compound  space group  system  functional  remark  result  experiment
B2NP  P3m1  -  GFN1-xTB (tight binding)  -  elastic stiffness c13 80.02 GPa; elastic stiffness c33 621.3 GPa; elastic stiffness c44 149.1 GPa  -
GeSSe  P3m1  -  PBE+D3(BJ)  -  elastic stiffness c13 16.66 GPa; elastic stiffness c33 35.18 GPa; elastic stiffness c44 10.81 GPa  -
Al4TeSe2S  P3m1  -  PBE+D3(BJ)  -  elastic stiffness c13 10.02 GPa; elastic stiffness c33 36.79 GPa; elastic stiffness c44 9.28 GPa; Poisson's ratio (Voigt–Reuss–Hill average) 0.246  -
HfZrCN  P4/mmm  -  DFT-PBE  -  elastic stiffness c13 106.1 GPa; elastic stiffness c33 540.2 GPa; elastic stiffness c44 170.5 GPa; Poisson's ratio (Voigt–Reuss–Hill average) 0.201; longitudinal acoustic velocity (polycrystalline average) 7.046 km/s; transverse sound velocity vt of the polycrystalline aggregate 4.310 km/s  -
TiTaRu2  P4/mmm  -  DFT-PBEsol  -  elastic stiffness c13 219.6 GPa; elastic stiffness c33 320.6 GPa; elastic stiffness c44 94.83 GPa; Poisson's ratio (Voigt–Reuss–Hill average) 0.347; longitudinal acoustic velocity (polycrystalline average) 5.494 km/s; transverse sound velocity vt of the polycrystalline aggregate 2.658 km/s  -
PbGeO2  P4/nmm  -  rVV10  -  elastic stiffness c13 17.32 GPa; elastic stiffness c33 34.85 GPa; elastic stiffness c44 18.02 GPa; Poisson's ratio (Voigt–Reuss–Hill average) 0.338  -
Al4PAs2Sb  I-42m  -  DFT-PBEsol  -  elastic stiffness c13 53.35 GPa; elastic stiffness c33 103.2 GPa; elastic stiffness c44 48.98 GPa; Poisson's ratio (Voigt–Reuss–Hill average) 0.273; empirically predicted hardness HV 5.677 GPa; longitudinal acoustic velocity (polycrystalline average) 5.782 km/s  -
NaAsF4  R-3m  -  DFT (LDA)  -  elastic stiffness c13 48.24 GPa; elastic stiffness c33 91.36 GPa; elastic stiffness c44 35.23 GPa; Poisson's ratio (Voigt–Reuss–Hill average) 0.331; longitudinal acoustic velocity (polycrystalline average) 5.278 km/s; transverse sound velocity vt of the polycrystalline aggregate 2.652 km/s  -
AgTlSe2  P3m1  -  DFT-PBE  -  elastic stiffness c13 24.51 GPa; elastic stiffness c33 58.86 GPa; elastic stiffness c44 7.59 GPa; Poisson's ratio (Voigt–Reuss–Hill average) 0.387; longitudinal acoustic velocity (polycrystalline average) 2.825 km/s; transverse sound velocity vt of the polycrystalline aggregate 1.215 km/s  -
zirconium oxide sulfide  P3m1  -  vdW-DF  -  elastic stiffness c13 15.61 GPa; elastic stiffness c33 25.49 GPa; elastic stiffness c44 6.14 GPa  -
Al4Se3S  P3m1  -  PBEsol+D3  -  elastic stiffness c13 14.54 GPa; elastic stiffness c33 45.04 GPa; elastic stiffness c44 11.78 GPa  -
InNbS4  I-4  -  DFT-PBEsol  -  elastic stiffness c13 12.66 GPa; elastic stiffness c33 34.02 GPa; elastic stiffness c44 11.98 GPa; Poisson's ratio (Voigt–Reuss–Hill average) 0.219; longitudinal acoustic velocity (polycrystalline average) 2.735 km/s; transverse sound velocity vt of the polycrystalline aggregate 1.640 km/s  -
Ba3Bi2O6  I4/mmm  -  DFT-PBEsol  -  elastic stiffness c13 35.17 GPa; elastic stiffness c33 139.2 GPa; elastic stiffness c44 16.10 GPa; Poisson's ratio (Voigt–Reuss–Hill average) 0.315; longitudinal acoustic velocity (polycrystalline average) 4.066 km/s; transverse sound velocity vt of the polycrystalline aggregate 2.115 km/s  -
Ga3PAsSb  P3m1  at the lattice parameters of In3PAsSb  DFT-PBE  doubtful  elastic stiffness c13 -1.88 GPa; elastic stiffness c33 52.04 GPa; elastic stiffness c44 21.97 GPa  -
Ga2AlSb3  I-4m2  -  DFT (LDA)  -  elastic stiffness c13 40.25 GPa; elastic stiffness c33 88.02 GPa; elastic stiffness c44 42.24 GPa; Poisson's ratio (Voigt–Reuss–Hill average) 0.250; empirically predicted hardness HV 5.095 GPa; longitudinal acoustic velocity (polycrystalline average) 4.387 km/s  -
TiNbCN  P4/mmm  -  DFT-PBEsol  -  elastic stiffness c13 124.4 GPa; elastic stiffness c33 675.9 GPa; elastic stiffness c44 168.7 GPa; Poisson's ratio (Voigt–Reuss–Hill average) 0.228; longitudinal acoustic velocity (polycrystalline average) 9.253 km/s; transverse sound velocity vt of the polycrystalline aggregate 5.490 km/s  TiNbCN (alloy, Fm-3m): Poisson's ratio = 0.22 (sound velocity)
hcp Al  P63/mmc  -  DFT-PBE  -  elastic stiffness c13 53.95 GPa; elastic stiffness c33 114.3 GPa; elastic stiffness c44 12.49 GPa; Poisson's ratio (Voigt–Reuss–Hill average) 0.374; longitudinal acoustic velocity (polycrystalline average) 6.172 km/s; transverse sound velocity vt of the polycrystalline aggregate 2.765 km/s  Al (Fm-3m): Poisson's ratio = 0.34, longitudinal speed of sound = 6420 m/s, or 6.42 km/s (298 K, rolled); Al (phase not stated): transverse speed of sound = 3.13 km/s (isotropic average)
SnSiO4  P-421m  on the lattice of SnGeO4  DFT-r2SCAN  -  elastic stiffness c13 115.3 GPa; elastic stiffness c33 442.8 GPa; elastic stiffness c44 77.04 GPa; Poisson's ratio (Voigt–Reuss–Hill average) 0.230; longitudinal acoustic velocity (polycrystalline average) 7.199 km/s; transverse sound velocity vt of the polycrystalline aggregate 4.263 km/s  -
MoSeTe  P6_3mc  -  PBE+D3(BJ)  -  elastic stiffness c13 15.60 GPa; elastic stiffness c33 72.17 GPa; elastic stiffness c44 27.35 GPa; Poisson's ratio (Voigt–Reuss–Hill average) 0.191  -
In2AsSb  P-4m2  -  DFT-PBE  doubtful  elastic stiffness c13 32.01 GPa; elastic stiffness c33 61.15 GPa; elastic stiffness c44 26.41 GPa  -
indium(II) telluride  P6_3/mmc  -  r2SCAN+rVV10+SOC  -  elastic stiffness c13 9.62 GPa; elastic stiffness c33 30.07 GPa; elastic stiffness c44 8.43 GPa; Poisson's ratio (Voigt–Reuss–Hill average) 0.257  -
Ge2Y2Te5  P-3m1  -  DFT (LDA)  -  elastic stiffness c13 20.33 GPa; elastic stiffness c33 57.47 GPa; elastic stiffness c44 17.48 GPa; Poisson's ratio (Voigt–Reuss–Hill average) 0.249  -
Sc3InAlN5  R3m  -  DFT-PBE  -  elastic stiffness c13 89.74 GPa; elastic stiffness c33 407.3 GPa; elastic stiffness c44 103.7 GPa; Poisson's ratio (Voigt–Reuss–Hill average) 0.249; longitudinal acoustic velocity (polycrystalline average) 8.331 km/s; transverse sound velocity vt of the polycrystalline aggregate 4.816 km/s  -
CsRbMgSe2  P-4m2  -  DFT-PBEsol  -  elastic stiffness c13 16.27 GPa; elastic stiffness c33 41.39 GPa; elastic stiffness c44 9.91 GPa; Poisson's ratio (Voigt–Reuss–Hill average) 0.326; longitudinal acoustic velocity (polycrystalline average) 3.114 km/s; transverse sound velocity vt of the polycrystalline aggregate 1.582 km/s  -